formula	symmetry	case	method	volume [Å3/atom]	observed
perovskite MgGeO3	No. 62	+1% isotropic strain within the (001) plane	DFT (LDA)	9	unstrained MgGeO3 (C2/c): volume 10.88 Å³/atom (293 K, diffraction)
NiCu3Al4	Pmmm	+1.2% uniaxial strain along [100]	DFT-PBEsol	13	-